compound; symmetry; case; theory; remark; result; experiment
Ga3Al3As5Sb; P3m1, #156; +1% biaxial strain in the (0001) plane; GGA-PBEsol; -; min. optical phonon freq. at Γ (imag. as negative) 36.80 1/cm; -
ordered Mg0.5Zn0.5GeO3; Cm, #8; on the lattice of MgZnSi2O6; GGA-PBEsol; -; "average nearest-neighbor distance ⟨d_NN⟩ 1.775 Å; average distance from the Ge site to its 4 nearest neighbors 1.754 Å"; -
Y3BiO4Se2; Amm2, #38; +0.5% biaxial strain in the (010) plane; r2SCAN+rVV10; doubtful: the k-points may have missed a band edge, or a crossing of bands; hole effective mass m_h* harmonically averaged over directions 0.738 m_e; -
PbSrF4; R-3m, #166; -; GW (G0W0 from PBE); -; theoretical E_g^dir 7.375 eV; -
zinc silicate phase II; -; -; MACE-MPA-0 (machine-learned potential); -; mean atomic volume 11.9 Å³/atom; Zn2SiO4 (R-3): volume = 12.52 Å³/atom (diffraction)
AuGaTe2; R3m, #160; -; GGA-PBE; -; mean atomic volume 31.9 Å³/atom; -
AgCrHfS4; P2/m, #10; +1.6% uniaxial strain along [100], other dimensions held; HSE03; -; total magnetic moment per atom 0.43 Bohr magnetons per atom; -
MnPtNi; P3m1, #156; -; GGA-PBEsol; not the ground state; "avg. Fermi velocity v_F 3.031 10⁵ m/s; spin polarization near E_F -9.19 %; largest local magnetic moment (spin contribution) 3.364 μB; Drude plasma energy ħω_p averaged over directions 5.644 eV; intraband plasma frequency ω_p (E ∥ ab) 5.965 eV; Drude plasma energy ħω_p along the c axis 4.939 eV"; -
Sr2PbTiO6; P4mm, #99; -; GGA-PBEsol; -; mean atomic volume 14.0 Å³/atom; -
ordered Cd0.5Zn0.5Cl2; C2/m, #12; -; HSE06@PBE; -; theoretical energy band gap 4.97 eV; -
CuCo2Ge2; Pmma, #51; -0.8% biaxial strain in the (100) plane; GGA-PBE; -; "DOS within ~0.2 eV of E_F 0.581 states/eV per atom; spin polarization near E_F -10.99 %; largest local magnetic moment (spin contribution) 0.372 μB; E_strained − E_unstrained 1.664 meV/atom; half-trace of the in-plane stress tensor (compression negative) -2.558 GPa"; -
kochkarite (PbBi4Te7); P-3m1; -; PET-OMAD-S+D3(BJ) (machine-learned potential); -; mean atomic volume 31.6 Å³/atom; -
TiVO4; I-4m2, #119; started as Imm2; GGA-PBEsol; -; formation enthalpy -2.74 eV/atom; -
PdPtSn2; Pmn2_1, #31; +3% shear strain between [010] and [100]; revPBE; -; "DOS within ~0.2 eV of E_F 0.282 states/eV per atom; E_strained − E_unstrained 4.001 meV/atom; shear stress component 2.054 GPa"; -
Ag3Cu3Sn2; Pmm2, #25; -; AM05; -; mean atomic volume 16.4 Å³/atom; -
Sr2ZrRuO6; I4/m, #87; -4.5% biaxial strain in the (001) plane; DFT-LDA; -; "spin polarization near E_F -42.87 %; largest local magnetic moment (spin contribution) 0.877 μB"; -
TiWS3Se; P3m1; -; rev-vdW-DF2; -; mean atomic volume 19.1 Å³/atom; -
V2Ru21B6; Fm-3m, #225; -; GGA-PBE; -; largest local magnetic moment (spin contribution) 0.000 μB; -
β-Y2Si2O7; C2/m; +1.5% uniaxial strain along [010], other dimensions held; MACE-MPA-0 (machine-learned potential); -; min. optical phonon freq. at Γ (imag. as negative) 112.7 1/cm; -
ZnZrH6; R-3m, #166; at 20 GPa; r2SCAN+rVV10; -; theoretical energy band gap 0.00 eV; -
Hf2GeO3; P-6m2; -; GGA-PBE; doubtful: it includes the strain energy of another functional's geometry; formation enthalpy -1.89 eV/atom; -
HfZrSi3; Cc; -3.6% biaxial strain in the (001) plane; PET-OMat-S (machine-learned potential); -; mean atomic volume 16.1 Å³/atom; -
ordered CdS0.5Se0.5; C2, #5; -; r²SCAN; -; mean atomic volume 27.1 Å³/atom; -
Nb6WC2P5; P3m1; -; PET-OMAD-S (machine-learned potential); -; bulk modulus B_0 210 GPa; -